How well do first-principles methods describe Ca7CuPt2O12 (C2)?

### Volume
| source | value | notes |
|---|---|---|
| r2SCAN | 12.55 Å³/atom | calculated |
| r2SCAN+rVV10 | 12.4 Å³/atom | calculated |
| lab | 12.37 Å³/atom | diffraction |